DFT results

Within r2SCAN, B32 lithium aluminide is found to have an energy of formation of -0.19 eV/atom. As measured, it has a formation enthalpy of -48.1 kJ/mol, or -0.249 eV/atom (298 K). Within r2SCAN+rVV10, PbTe₂ (lead telluride) [I4/mcm] is found to have a bulk modulus of 44 GPa. GaTaN₂ (gallium tantalum nitride) [P6₃/mmc] was studied in HSE06, where its volume equals 9.9 Å³/atom. Sr₃PdO₄ (strontium palladium oxide) [Pnma] was studied in the Bethe-Salpeter equation (on r2SCAN's bands), where its binding energy of the lowest singlet exciton by the Bethe-Salpeter equation equals 1.695 eV, its height of the first bright exciton above the lowest singlet equals 1352 meV, its separation of the lowest singlet from the first that isn't dark equals 477 meV, its total oscillator strength of the first bright exciton equals 0.23 per nm³, its best-polarised oscillator strength of the first bright exciton equals 0.7 per nm³ and its height of the lowest singlet exciton above the lowest triplet equals 424.9 meV. Within PBEsol, Mg₁₁Ba₂Tl₂Sb₂F₃₄ [P-1] (temperature: 300) is found to have a lattice thermal conductivity along c at 300 K by the Boltzmann equation in PBEsol of 1.17 W/(m K). rhombohedral molybdenum(IV) sulfide (temperature: 300) was studied in r2SCAN+rVV10, where its lattice thermal conductivity in its best direction at 300 K by the Boltzmann equation in r2SCAN equals 100.63 W/(m K), its mean lattice thermal conductivity with one isotope of each element at 300 K by the Boltzmann equation in r2SCAN equals 80.54 W/(m K), its share of the heat-carrying phonons' scattering that is by four-phonon collisions at 300 K by the Boltzmann equation in r2SCAN equals 1.6 %, its free path beyond which half of the heat is carried at 300 K by the Boltzmann equation in r2SCAN equals 151.5 nm, its lattice thermal conductivity along a at 300 K by the Boltzmann equation in r2SCAN equals 100.63 W/(m K) and its lattice thermal conductivity along b at 300 K by the Boltzmann equation in r2SCAN equals 100.63 W/(m K). Measurements on MoS2 (P63/mmc) find a thermal conductivity of 105 W/(m K) (in the basal plane, 295 K, beam-offset time-domain thermoreflectance). Within r2SCAN, the La-Ag-Cd compound LaAg₆Cd₅ [I4₁/a] is found to have a lowest optical vibration of 30 cm⁻¹, a highest vibration at Γ, without the longitudinal shift of 168 cm⁻¹ and a frequency of La in step with its own copies of 71 cm⁻¹. Within rev-vdW-DF2, SiS2 [R3m] is found to have a volume of 17.8 Å³/atom. In the lab, SiS2 (I-42d) shows a volume of 21.34 Å³/atom (diffraction). VWCl₆ (vanadium tungsten chloride) [P-31m] was studied in r2SCAN+U+rVV10, where its spin-phonon shift at Γ equals 82 cm⁻¹ and its lowest optical vibration at Γ in either order equals 12 cm⁻¹. Within HSEsol, VO (vanadium(II) oxide) [P6₃/mmc] is found to have a calculated band gap of 3.08 eV. LiSc₂O₃ (lithium scandium oxide) [I4/mmm] (spin-orbit: if heavy) was studied in isotropic Eliashberg theory in r2SCAN, where its superconducting temperature by isotropic Eliashberg theory equals 1.6 K. Within r2SCAN+rVV10, Cs₄Te₂Se₃S(001) [P1] is found to have a surface energy of 0.26 J/m2.